{"compound": "KLaGeS4", "space_group": "P21", "method": "HSE06 hybrid DFT", "calculated least direct gap [eV]": 3.54, "observed": "band gap 3.4 eV (monoclinic)"}
{"compound": "LiBO2", "space_group": "P4_12_12, no. 92", "method": "HSE06 hybrid DFT", "calculated least direct gap [eV]": 9.64, "observed": "LiBO2 (P21/c): optical gap 7.56 eV (vacuum-UV transmission cutoff)"}
{"compound": "Cu2GeS3", "space_group": "Cmc2_1, no. 36", "method": "HSE06 hybrid DFT", "calculated least direct gap [eV]": 1.66, "density [g/cm³]": 4.38, "energy above competing phases [meV/atom]": -22, "observed": "Cu2GeS3 (Cc): band gap 1.65 eV (powder, 295 K, quantum-efficiency edge); Cu2GeS3 (high-temperature, F-43m): density 4.45 g/cm³"}
{"compound": "TlPSe2S", "space_group": "P42/mnm", "method": "HSE06 hybrid DFT", "calculated least direct gap [eV]": 1.89}